wurtzite InN (P63mc)
functional: OFR2
volume: 15.6 Å³/atom
experimental value: volume 15.39 Å³/atom (diffraction)

rubidium lithium yttrium fluoride Rb2LiYF6 (Fm-3m)
functional: N12
static dielectric constant: 9.8

Ag2GeS3 (Cc), +0.5% (010) biaxial strain
functional: HSE06 hybrid DFT
lattice constant a: 6.840 Å
lattice constant b: 12.36 Å
lattice constant c: 6.686 Å
density: 4.686 g/cm³
mean distance to the nearest neighbour: 2.314 Å
shortest distance from Ge to its first shell of neighbours: 2.173 Å
experimental value: unstrained Ag2GeS3 (orthorhombic, Cmc21): density 4.82 g/cm³ (experimental)

copper aluminum telluride CuAlTe2 (R3m)
functional: DFT (PBEsol)
density of states within about 0.2 eV of the Fermi level: 0.095 states/eV per atom
shear modulus (Hill average): 20.67 GPa
Young's modulus (Hill average): 55.17 GPa
elastic constant C11: 87.87 GPa
elastic constant C12: 49.74 GPa
elastic constant C13: 31.88 GPa

Pt4AuCuSn2 intermetallic (Amm2)
functional: DFT (PBEsol)
lowest optical phonon at the zone centre (negative if imaginary): 19.08 cm⁻¹
electron-phonon coupling constant λ: 0.476
electrons' mean free path at 300 K: 7.037 nm

cubic TiS2 (Fd-3m)
functional: DFT-LDA
remark: without LO-TO splitting
highest zone-center phonon: 393 cm-1

tin platinum oxide SnPtO4 (Fdd2)
functional: HSE06 hybrid DFT
theoretical band gap: 2.61 eV

Ta2AlCo5 intermetallic (C222), -1.2% uniaxial strain parallel to [100]
functional: r2SCAN meta-GGA
volume: 12.5 Å³/atom

BaSrAg2S2Se (Cm)
functional: r2SCAN meta-GGA
volume: 27.0 Å³/atom

B5N2As3 (Imm2)
functional: r2SCAN meta-GGA
density: 4.979 g/cm³
mean distance to the nearest neighbour: 1.754 Å
lattice constant a: 3.085 Å
lattice constant b: 15.22 Å
lattice constant c: 4.358 Å
mean distance from the B site to its first shell of neighbours: 1.689 Å

Mo2ZrCN2 (P3m1)
functional: r2SCAN meta-GGA
remark: without LO-TO splitting
highest zone-center phonon: 649 cm-1

Ni3Pb (Pm-3m)
functional: r2SCAN meta-GGA
remark: without LO-TO splitting
highest zone-center phonon: 228 cm-1

ordered Sc0.5Al0.5N (P3m1), -2.4% (0001) biaxial strain
functional: HSE06 hybrid DFT
theoretical smallest direct gap: 4.149 eV

zirconium zinc carbide Zr2ZnC (R-3m)
functional: vdW-DF3-opt1
volume: 16.3 Å³/atom

CoZnI3Br (P1)
functional: rVV10
magnetic moment: 0.50 μB/atom

Ca2Pd4SiGeSb2 (Amm2), on the lattice of Ca2Pd4SiGeAs2
functional: DFT (PBEsol)
remark: without LO-TO splitting
highest zone-center phonon: 396 cm-1